PAsO4 (Pnma, #62), -2.4% biaxial strain in the (001) plane, other dimensions held by r²SCAN+rVV10 (remark: without LO-TO splitting) -> maximum zone-center phonon frequency (no LO-TO splitting) 1260 cm^-1
ordered CdS0.75Se0.25 (P3m1, #156) by Stillinger-Weber (force field) (remark: without LO-TO splitting) -> maximum zone-center phonon frequency (no LO-TO splitting) 375 cm^-1
Ba2ZrSnO6 (P4/mmm, #123), -1.5% biaxial strain in the (100) plane by DFT (PBEsol) (remark: without LO-TO splitting) -> maximum zone-center phonon frequency (no LO-TO splitting) 757 cm^-1
BaSi2 (P6/mmm), at 2 GPa by DFT (PBEsol) (remark: without LO-TO splitting) -> maximum zone-center phonon frequency (no LO-TO splitting) 458 cm^-1 [experimental value: BaSi2 (orthorhombic, Pnma): highest zone-centre phonon 486 cm⁻¹ (film, Raman microscopy)]
TiMoCN (R3m) by PET-MAD-S 1.6 (machine-learned potential) (remark: without LO-TO splitting) -> maximum zone-center phonon frequency (no LO-TO splitting) 653 cm^-1
PbFe2SnO6 (R3, #146) by PET-OMat-S (machine-learned potential) (remark: without LO-TO splitting) -> maximum zone-center phonon frequency (no LO-TO splitting) 622 cm^-1
1T-NiTe2 (P-3m1, #164), -3% uniaxial strain along [0001], other dimensions held by DFT-LDA (remark: without LO-TO splitting) -> maximum zone-center phonon frequency (no LO-TO splitting) 232 cm^-1
VO2 (P42/mnm, #136), on the lattice of SnO2 by PET-OMat-S (machine-learned potential) (remark: without LO-TO splitting) -> maximum zone-center phonon frequency (no LO-TO splitting) 467 cm^-1 [experimental value: unstrained VO2 (low-temperature phase, P21/c): highest zone-centre phonon 710 cm⁻¹ (infrared-active, E perpendicular to a_m, infrared spectroscopy)]
CsCl-type ErZn by DFT (PBEsol) (remark: without LO-TO splitting) -> maximum zone-center phonon frequency (no LO-TO splitting) 142 cm^-1
NaSb (P4/mmm, #123) by DFT (PBEsol) (remark: without LO-TO splitting) -> maximum zone-center phonon frequency (no LO-TO splitting) 182 cm^-1
ordered ZnSe0.5Te0.5 (P3m1, #156) by DFT (PBE) (remark: without LO-TO splitting) -> maximum zone-center phonon frequency (no LO-TO splitting) 199 cm^-1
ordered Zr0.5Ti0.5C (Pmmn, #59) by PET-OMAD-S (machine-learned potential) (remark: doubtful: it relaxed to a cell whose proportions differ from the given one's by over 8%; without LO-TO splitting) -> maximum zone-center phonon frequency (no LO-TO splitting) 799 cm^-1